First-principles data

Experiment gives Zn5CdSe6 (alloy, F-43m) a thermal conductivity of 3.946 W/(m K) (295 K, photopyroelectric diffusivity and effusivity). With DFT (PBEsol), we obtain for Zn5CdSe6 (P31m) a mean κ_lat (T = 300 K) of 8.384 W m-1 K-1, a 300 K lattice thermal conductivity (LTC) transverse to the c axis of 8.272 W m-1 K-1, a c-axis component of the lattice thermal conductivity tensor at 300 K of 8.607 W m-1 K-1 and an average κL at 300 K (isotopically pure) of 8.598 W m-1 K-1. With optB88-vdW, we obtain for Ni3SnN (#221) (remark: without LO-TO splitting) a highest phonon wavenumber at q = 0 (without LO–TO splitting) of 479 cm⁻¹. Calculations on Cu2Au2Ag (#15) (+1.5% biaxial (001) strain at constant perpendicular cell length) with HSE03 yield a mean density of states in a window of roughly ±0.2 eV centred on EF of 0.242 states/eV per atom, a total energy per atom referenced to zero strain of 5.583 meV per atom and a mean biaxial stress (tension positive) of 3.643 GPa. With hybrid DFT (HSE06), we obtain for MgCdSeS (#1) a unit cell dimension a of 4.013 Å, a unit cell dimension b of 6.454 Å, a unit-cell edge length c of 7.972 Å, a theoretical density of 4.106 g/cm³ and a mean distance to the closest neighbouring atom of 2.510 Å. Calculations on Mg4AuGa (#97) (lattice parameters set to Mg4CuGa values) with DFT (PBEsol) (remark: without LO-TO splitting) yield a highest phonon wavenumber at q = 0 (without LO–TO splitting) of 279 cm⁻¹. Calculations on SrMgZnGa2 (#119) (+1.5% biaxial (110) strain at constant perpendicular cell length) with rev-vdW-DF2 yield a mean density of states in a window of roughly ±0.2 eV centred on EF of 0.445 states/eV per atom, a total energy per atom referenced to zero strain of 3.280 meV per atom and a mean biaxial stress (tension positive) of 1.574 GPa. Calculations on MgZnSSe (P-4m2) (+2% biaxial strain in the (001) plane) with r²SCAN+D4 yield a total energy per atom referenced to zero strain of 3.606 meV per atom and a mean biaxial stress (tension positive) of 1.256 GPa. With DFT (PBEsol), we obtain for In3Al4P4As3 (#160) (at p = 3 GPa) a min. optical phonon freq. at Γ (imag. as negative) of 30.91 cm⁻¹. Experimentally, unstrained SnS (orthorhombic puckered-layer (Pmcn), Pnma) has a smallest direct gap of 1.28 eV (300 K, polarized reflection/transmission). With hybrid DFT (HSE06), we obtain for α-SnS (Pnma) (-1.5% uniaxial strain along [010]) a calculated direct gap Eg,dir of 1.678 eV, a total energy per atom referenced to zero strain of 0.842 meV per atom and a σ (uniaxial, tension positive) of -0.711 GPa. With hybrid DFT (HSE06), we obtain for NbSi5C4Ge2 (#156) a mean density of states in a window of roughly ±0.4 eV centred on EF of 0.239 states/eV per atom. Calculations on Rb2AuH5 (#107) with hybrid DFT (HSE06) (remark: without LO-TO splitting) yield a highest phonon wavenumber at q = 0 (without LO–TO splitting) of 2093 cm⁻¹. With DFT (r2SCAN), we obtain for MgHgZn2TeSe3 (#8) an average electron effective mass of 0.13 m₀. Calculations on Ba4SeS2Te (#47) (uniaxially strained by +1% along [001]) with DFT (PBEsol) (remark: without LO-TO splitting) yield a highest phonon wavenumber at q = 0 (without LO–TO splitting) of 191 cm⁻¹. With PET-MAD-S 1.6 (machine-learned potential), we obtain for Ba2Cu3S5 (#65) ((001) biaxial strain, ε = +1%) (remark: without LO-TO splitting) a highest phonon wavenumber at q = 0 (without LO–TO splitting) of 348 cm⁻¹. With PET-MAD-S 1.6 (machine-learned potential), we obtain for RbAcTe2 (#194) a formation energy per atom of -1.73 eV/atom. Calculations on MgHgS2 (#160) with WC yield a mean atomic volume of 24.1 Å3/atom. With vdW-DF3-opt1, we obtain for Ti5NbN6 (#164) a mean atomic volume of 9.6 Å3/atom. Calculations on BeCd3TeS3 (#160) with evGW0@r²SCAN yield a calculated bandgap of 2.28 eV. With SevenNet-0 (machine-learned potential), we obtain for Sc4Au6CuAg (#107) a min. optical phonon freq. at Γ (imag. as negative) of 24.95 cm⁻¹. With hybrid DFT (HSE06), we obtain for ScTaO4 (C2/m) a calculated bandgap of 5.30 eV. With MACE-MPA-0 (machine-learned potential), we obtain for TaNb4Mo (#65) a shear sound speed (polycrystalline) of 1.752 km s⁻¹ and a θD from the mean sound velocity of 226.9 K. With MACE-MPA-0 (machine-learned potential), we obtain for Ti2Ag (#139) (remark: without LO-TO splitting) a highest phonon wavenumber at q = 0 (without LO–TO splitting) of 283 cm⁻¹. With DFT (r2SCAN), we obtain for Mn2CoAl3 (#123) a min. optical phonon freq. at Γ (imag. as negative) of 152.6 cm⁻¹. Calculations on In3Ga2B2P7 (#160) with PET-OMAD-S (machine-learned potential) yield a min. optical phonon freq. at Γ (imag. as negative) of 34.78 cm⁻¹. With DFT (r2SCAN), we obtain for BeNaAgSiSe4 (#82) a mean atomic volume of 22.9 Å3/atom. Calculations on VSnS2Se2 (P-3m1) with r²SCAN+D3(BJ) yield a mean atomic volume of 21.8 Å3/atom. Calculations on TiZrCu (#107) with DFT (r2SCAN) yield an in-plane ρλ product of 15.32 10⁻¹⁶ Ω m² and a ρ × λ parallel to the c axis of 25.92 10⁻¹⁶ Ω m². With DFT (PBEsol), we obtain for Mg3Pd6Ag2Au (C2/m) a mean density of states in a window of roughly ±0.4 eV centred on EF of 0.423 states/eV per atom, a VRH shear modulus G of 49.53 GPa, an E_Hill of 132.7 GPa, a maximum zone-centre phonon frequency ω_max of the modelled cell of 253.4 cm⁻¹, a ΔE_mix vs. P4/mmm MgPd2Ag and P4/mmm MgPd2Au of -1.140 meV per atom and a νH of 0.340. With DFT (PBEsol), we obtain for PbIrF6 (#148) (remark: doubtful) a mean atomic volume of 16.3 Å3/atom. With hybrid DFT (HSE06), we obtain for RhCu8 (#139) a mean density of states in a window of roughly ±0.2 eV centred on EF of 0.284 states/eV per atom. Calculations on Na2BaSnO4 (#121) with hybrid DFT (HSE06) yield a calculated bandgap of 4.20 eV. Calculations on ZnAgAsO4 (#63) with DFT (PBEsol) yield a formation energy per atom of -1.05 eV/atom.